Simulation summary

With PET-OMAD-S (machine-learned potential), we obtain for Cu₆Ca₆As₃PSb₂ in No. 174 an E_f of -0.7 eV atom⁻¹. Calculations on the (110) surface of BaMgH4 in Cmcm (3.9 Å film) with PBEsol+D3(BJ) (remark: doubtful: it includes the strain energy of another functional's geometry) yield a specific surface energy of 0.7 J/m^2. With BLYP+D3, we obtain for a neutral hydrogen vacancy defect in Sr₄N₂HBr in No. 166 (simulation box of 32 atoms) (remark: doubtful: a missing or small moment may come from starting with too little spin, or none) a net spin magnetization integrated over the cell of 0.000 μB and a maximum local spin moment of 0.000 μB. Calculations on the VTiGe(001) surface in No. 62 (8.0 Å thick layer) with DFT (r2SCAN) yield a DOS near EF (about ±0.2 eV) of 0.880 states/eV per atom. Calculations on Sn₈Ge₄PbSi₃ in No. 6 with DFT (r2SCAN) yield a DOS near EF (about ±0.4 eV) of 0.100 states/eV per atom and a formation energy referenced to the R3̄m phases of Sn₂GeSi and Sn₂GePb of -5.906 meV per atom. Experimentally, RuAl2 (Fddd) has a band gap of 0.3 eV (polycrystal, 95% dense, Arrhenius fit of resistivity above 500 K). Calculations on RuAl2 in Fddd with HISS yield a calculated widest gap in the density of states around EF of 0.754 eV and a calculated gap between the highest occupied and lowest unoccupied levels of 0.754 eV. Calculations on a neutral mercury vacancy defect in BiHgAs in No. 156 (27-atom cell, chemical potentials of the pure elements) with rVV10 (remark: doubtful: it includes the strain energy of another functional's geometry) yield an E_f of 0.3 eV. With DFT (LDA), we obtain for SrCF in No. 12 a Debye characteristic temperature from elastic data of 324.7 K. Calculations on the InCo₂Ti₂(100) surface in No. 127 (10.5 Å thick layer) with DFT (r2SCAN) yield an E_vac − EF of 3.7 eV. Calculations on a neutral arsenic interstitial in Al₃Ga₂InAs₆ in No. 25 (simulation box of 24 atoms) with DFT (r2SCAN) yield a calculated widest gap in the density of states around EF of 0.241 eV and a calculated gap between the highest occupied and lowest unoccupied levels of 0.000 eV. With N12, we obtain for tin on the gallium site (site 3 of 3) in Ga₄PdPt₃Ba₂ in No. 21 (site fraction 1/12) (remark: doubtful: it includes the strain energy of another functional's geometry) a substitution energy of 0.1 eV. Calculations on hafnium on the niobium site (next to 12 Co, 1 Nb and 3 W) in Co₈WNb₂Ta in No. 156 (site fraction 1/6) with MACE-MPA-0 (machine-learned potential) yield a substitution energy of -0.5 eV. Calculations on neutral antisite platinum on the nickel sublattice (site 1 of 4) in Ni₄PtCoFe₆ in No. 8 (36-atom cell, chemical potentials of the pure elements) with DFT-PBEsol yield an E_f of -0.3 eV. With DFT-PBEsol, we obtain for the (110) surface of AgCu in P4/mmm (6.1 Å film) a specific surface energy of 1.4 J/m^2. With DFT-PBEsol, we obtain for a (111) slab of Pd₃Eu (ca. 7 Å thick) a net magnetic moment μ of 1.6 μ_B/atom. With DFT (r2SCAN), we obtain for a neutral copper vacancy defect (site 1 of 3) in Cu₆Pt in No. 166 (simulation box of 28 atoms) a DOS near EF (about ±0.4 eV) of 0.307 states/eV per atom. Calculations on germanium on the aluminum site in Al₂Te₅ in No. 12 (site fraction 1/10) with rVV10 (remark: doubtful) yield a net spin magnetization integrated over the cell of 0.426 μB and a maximum local spin moment of 0.059 μB. With DFT (r2SCAN), we obtain for Rh₃Lu₃LiNa₂Sb₃ in No. 44 a shear sound speed (polycrystalline) of 2.296 km s⁻¹ and a Debye characteristic temperature from elastic data of 288.6 K. With hybrid DFT (HSE06), we obtain for Nb substituting for Ti in TiPtNiZn in I-4m2 (1 in 8) a substitution energy of 1.4 eV. With DFT-PBEsol, we obtain for Y2Co2In in C2/c a DOS near EF (about ±0.4 eV) of 0.852 states/eV per atom, a spin polarization P close to the Fermi level of -5.98 %, a Hill-averaged shear modulus GH of 37.60 GPa, a Hill-averaged Young's modulus of 99.79 GPa, a maximum zone-centre phonon frequency ω_max of the modelled cell of 272.0 cm^-1 and a maximum local spin moment of 0.350 μB. With mBEEF, we obtain for the (110) surface of SrWO4 in Cmc21 (11.2 Å film) (remark: doubtful: it includes the strain energy of another functional's geometry) a specific surface energy of 0.5 J/m^2. With hybrid DFT (HSE06), we obtain for the Pd₂La₃Si₂N₃(100) surface in No. 139 (5.8 Å thick layer) (remark: doubtful: it includes the strain energy of another functional's geometry) a specific surface energy of 1.3 J/m^2. With DFT-PBEsol, we obtain for Pd₃Fe₈Mn in No. 47 a DOS near EF (about ±0.4 eV) of 0.941 states/eV per atom, a spin polarization P close to the Fermi level of -43.19 % and a maximum local spin moment of 3.392 μB. Calculations on Bi substituting for Si in Mn3Si in P4/mmm (1 in 8) with DFT-PBEsol (remark: doubtful) yield a substitution energy of 4.5 eV. Calculations on Sn₂GaCuO₆ in No. 146 with MACE-MPA-0 (machine-learned potential) yield an atomic volume of 12 A^3/atom. Calculations on the Sc₅S₂(001) surface in No. 15 (15.5 Å thick layer) with hybrid DFT (HSE06) yield a DOS near EF (about ±0.2 eV) of 0.688 states/eV per atom. With rVV10, we obtain for the HgSbTeI(010) surface in No. 8 (8.5 Å thick layer) an EA of 4.2 eV. With SevenNet-0 (machine-learned potential), we obtain for HfRu2Ge in Fm-3m an atomic volume of 15 A^3/atom. Calculations on iodine on the sulfur site (site 1 of 3) in orthorhombic CZSiS (12.5% I doping) with DFT (r2SCAN) yield a net spin magnetization integrated over the cell of 1 μB and a maximum local spin moment of 0.265 μB. Calculations on the BiAgBaS₃(010) surface in No. 11 (8.2 Å thick layer) with DFT (r2SCAN) yield a calculated electronic band gap of 1.8 eV. With PET-MAD-S 1.6 (machine-learned potential), we obtain for TaWGe in P-62m a bulk modulus K of 215 GPa. With DFT-PBEsol, we obtain for a (100) slab of NiCuO₂ (thickness ≈ 7 Å, indices referred to the ordered cell, Ag substituted for the outermost Cu) a DOS near EF (about ±0.2 eV) of 0.607 states/eV per atom and a maximum local spin moment of 0.483 μB.